DFT results

Cs2TeSeS4 (#1) | evGW@r²SCAN | calculated energy band gap 2.48 eV
B2AsP (#115), 1 + 1 superlattice | GFN1-xTB (tight binding) | calculated energy band gap 1.61 eV
HfMn2Co2Zn (#44), 1 + 1 superlattice | WC (remark: not the ground state) | calculated energy band gap 0.00 eV
V5Cr (Cmmm) | optPBE-vdW | calculated energy band gap 0.00 eV
AgAl (#11) | PBEsol | calculated energy band gap 0.00 eV
ordered MgSe0.5S0.5 (#26), 1 + 1 superlattice | HSE06 | calculated energy band gap 4.03 eV
CaAuZn (#62) | r²SCAN+SOC | calculated energy band gap 0.00 eV
Ba2ZrTiO6 (#99), 1 + 1 superlattice | r²SCAN0 | calculated energy band gap 5.08 eV; vs experiment: Ba2ZrTiO6 (alloy, Pm-3m): band gap = 3.3 eV (diffuse reflectance)
Ba4Sb2Sn2AsP (#6), 1 + 1 superlattice | HSE06 | calculated energy band gap 0.21 eV
Te2As2S, isolated sheet, two layers, parallel, Te over Te | sX-LDA | calculated energy band gap 0.96 eV
MgZrCo2Ni2 (P-4m2), 2 + 2 superlattice | PBEsol | calculated energy band gap 0.00 eV
PtAg5 (#123) | PBEsol | calculated energy band gap 0.00 eV
NaScS2 (#156) | HSE06 | calculated energy band gap 2.67 eV
HfMn2AsP (#123), 1 + 1 superlattice | revTPSS | calculated energy band gap 0.00 eV
RbAlS2 (#40) | HSE06 | calculated energy band gap 4.22 eV
Lu2BiO2 (#139) | HSE06 | calculated energy band gap 0.00 eV; vs experiment: band gap = 0 eV (ThCr2Si2 type, a metal, no gap)